Computed values

SrLi2Te2 (space group #139) was studied in HSE03, where its theoretical smallest direct gap equals 2.364 eV.

Within HSE06, diboron trioxide-II is found to have a theoretical smallest direct gap of 10.90 eV.

aluminium nitride (space group #225) (+1.2% isotropic strain within the (001) plane) was studied in WC, where its theoretical smallest direct gap equals 5.271 eV. When AlN (F-43m) is measured, the smallest direct gap is 5.93 eV (film, spectroscopic ellipsometry).

Within BLYP+D3, ordered Cs0.5K0.5Br (space group #166) (under 3 GPa pressure) is found to have a theoretical smallest direct gap of 4.646 eV.

Within PBEsol, ThCdNAs (space group #166) (-0.75% axial strain in the [11-20] direction) is found to have a theoretical smallest direct gap of 0.515 eV.

La2SeF2Cl2 (space group #166) (-1.2% axial strain in the [1-100] direction) was studied in DD-r2SCANH+SOC, where its theoretical smallest direct gap equals 4.510 eV.

Within PBEsol, K2TaNbO6 (space group Imm2) (+2% biaxial strain in the (010) plane) is found to have a theoretical smallest direct gap of 2.271 eV.

Within mBJ, Tl2AgBiCl6 (space group #225) is found to have a theoretical smallest direct gap of 3.478 eV.